DFT results

When yttrium bismuth oxide (Y₃Bi₅O₄) [C2, #5] (fixed Y₃Sc₅O₄ cell) is calculated with r2SCAN meta-GGA, the average distance from each atom to its closest neighbor is 2.240 angstrom and the Bi-site bond length averaged over the 3 nearest neighbours is 2.586 angstrom. When GeS₂ [Pna2₁, #33] is calculated with PET-OMAD-S+D3(BJ) (machine-learned potential), the direction-averaged lattice contribution to the thermal conductivity at 300 K is 2.543 W/(m K) and the isotropic average of the lattice thermal conductivity tensor at 300 K in the absence of isotopic disorder is 2.579 W/(m K). We ran HSE06 hybrid DFT on lanthanum cadmium tin germanide (LaCd₂SnGe) [I4mm, #107] and found that its calculated electronic band gap is 0.00 eV. When SrSnSSe [P4/mmm] is calculated with DFT-LDA, the E_f is -1.32 eV per atom. We ran AM05 on InAl₃P₃Sb [Pmm2, #25] and found that its direction-averaged hole mass mh (harmonic mean) is 0.258 mₑ. When calcium bismuth selenide (Ca₃Bi₂Se₆) [R3̄m, #166] is calculated with rVV10, the E_f is -1.29 eV per atom. When HfZrCu2 [P4mm] is calculated with MACE-MPA-0 (machine-learned potential), the E_f is -0.16 eV per atom. We ran Stillinger-Weber (force field) on zinc cadmium telluride (Zn₃CdTe₄) [Amm2, #38] and found that its cell volume per atom is 32.6 Å³/atom. We ran r2SCAN meta-GGA on Pt₅SiP [P4/mmm, #123] and found that its cell volume per atom is 14.9 Å³/atom. We ran r2SCAN meta-GGA on In₃Al₃P₂Sb₄ [P3m1, #156] (pressurized to 1.5 GPa) and found that its volume change is -2.516 %. We ran r2SCAN meta-GGA on potassium bismuth telluride (KBiTe₂) [R3m, #160] and found that its crystal density is 5.572 g/cm3, its average distance from each atom to its closest neighbor is 3.263 angstrom, its a-axis lattice constant is 4.544 angstrom, its c lattice constant is 25.16 angstrom and its K-site bond length averaged over the 6 nearest neighbours is 3.568 angstrom. We ran r2SCAN meta-GGA on lanthanum tin germanide (La₄SnGe₃) [Cm, #8] and found that its average distance between Sn and its 9 nearest neighbours is 3.199 angstrom and its average distance between Ge and its 9 nearest neighbours is 3.172 angstrom. We ran HISS on Pb2Fe2OS2F2 [I4/mmm] and found that its cell volume per atom is 16.7 Å³/atom. We ran DFT (PBEsol) on barium strontium titanium telluride (BaSrTiTe₄) [P2₁/m, #11] and found that its E_f is -1.22 eV per atom. When LiLa2CuO2S2 [P-4m2] (+0.8% biaxial strain in the (100) plane) is calculated with r2SCAN meta-GGA (remark: without LO-TO splitting), the ω_max(Γ) is 483 1/cm. When Sr₂ScPO₆ [Fm3̄m, #225] is calculated with DFT (PBEsol), the Voigt–Reuss–Hill shear modulus is 120.1 GPa, the polycrystalline Young's modulus (Hill) is 296.1 GPa, the VRH Poisson's ratio is 0.233, the longitudinal wave velocity of the polycrystalline aggregate is 8.096 km/s and the isotropic aggregate VS is 4.780 km/s. We ran rVV10 on titanium hafnium tantalum selenide (TiHfTaSe₆) [P3m1, #156] (remark: without LO-TO splitting) and found that its ω_max(Γ) is 279 1/cm. We ran r2SCAN meta-GGA on AlB₄N₅ [I4̄m2, #119] (pressurized to 10 GPa) and found that its cell volume per atom is 6.5 Å³/atom. We ran AM05 on Ga₅PAs₄ [I4̄m2, #119] and found that its calculated electronic band gap is 0.70 eV. In the lab, Ga5PAs4 (alloy, F-43m) shows a band gap of 1.62 eV (300 K). We ran r2SCAN meta-GGA on In₂AlP₂Sb [P3m1, #156] and found that its calculated electronic band gap is 0.00 eV. When BaAgIn2Ge [Imm2] is calculated with HSE12s, the cell volume per atom is 26.5 Å³/atom. We ran DFT (PBEsol) on AlGa2P2Sb [Cm] and found that its incompressibility is 72 GPa. We ran DFT (PBEsol) on Rb₂CuAgZn₂Se₄ [C2/m, #12] ([100] axis strained uniaxially by -0.8%) and found that its lowest optical phonon frequency at Γ (imaginary shown as negative) is 13.25 1/cm, its direction-averaged optical dielectric constant is 5.843 and its directionally averaged long-wavelength refractive index is 2.417. When Nb₂WCN₂ [Amm2, #38] is calculated with DFT (PBEsol), the E_f is -0.77 eV per atom.